Calculated properties

formula	symmetry	case	theory	remark	result	measured
magnesium molybdate	C2/c, No. 15	-	DFT-HSE06	-	theoretical smallest direct gap 4.420 eV; hole mass (harmonic mean over directions) 1.405 m_e	MgMoO4 (C2/m): optical gap = 4.97 eV (the energy at which the edge's Urbach tails converge, from 100 to 500 K, by optical absorption, on a single crystal)
AgCu	Fd-3m, No. 227	-	PBEsol+SOC	doubtful: it includes the strain energy of another functional's geometry	formation energy 0.13 eV/atom	-
AsCaMgPSr	Cmc2₁, No. 36	-	r²SCAN+D3(BJ)-ATM	doubtful: it includes the strain energy of another functional's geometry	energy of mixing from SrCaMgP2 and SrCaMgAs2 in the Cmc21 structure 0.783 meV/atom	-
SSe₂TeZn₄	Cmmm, No. 65	-	DFT-HSE06	without LO-TO splitting	highest zone-center phonon frequency 209 cm-1	-
BaNa₂Se₄Si	I-42m, No. 121	-	PET-OMAD-S+D3(BJ) (machine-learned potential)	-	lowest optical phonon at the zone centre (negative if imaginary) 46.38 cm⁻¹	-
FeMn2Pt	P4/mmm	-	PET-OMat-S (machine-learned potential)	-	bulk modulus 106 GPa	-
CuPtW	P-6m2, No. 187	-	DFT-r2SCAN	-	theoretical band gap 0.00 eV	-
epsilon-Bi2O3	Pccn	-	MACE-MPA-0 (machine-learned potential)	doubtful: it relaxed to a cell whose proportions differ from the given one's by over 8%	formation energy -1.38 eV/atom	Bi2O3 (P21/c): formation enthalpy = -576 kJ/mol (298 K)
Al₃Sr₂	Fdd2, No. 43	-	optB86b-vdW	-	formation energy -0.25 eV/atom	-
LiHgI3	C2/m	-	DFT-r2SCAN	-	mean distance from Li to its 6 nearest neighbours 3.022 Å	-
copper selenite	P2₁/m, No. 11	constrained to the AgSeO₃ lattice	DFT-PBEsol	-	mean distance to the nearest neighbour 1.850 Å; mean distance from the Cu site to its first shell of neighbours 2.203 Å	-
Au₂BaSb₂	P2₁/m, No. 11	-	HSE03+SOC	-	volume 26.5 Å³/atom	-